Simulation summary

Within PBEsol, tetragonal Ga1 Ge1 Na1 O4 (I-4) (remark: without LO-TO splitting) is found to have a highest optical phonon frequency at Γ of 814 1/cm.

Within LDA, galena (PbS) (Fm-3m) (remark: without LO-TO splitting) is found to have a highest optical phonon frequency at Γ of 93 1/cm. In experiments on it, the highest zone-centre phonon is 65 cm⁻¹ (at 300 K).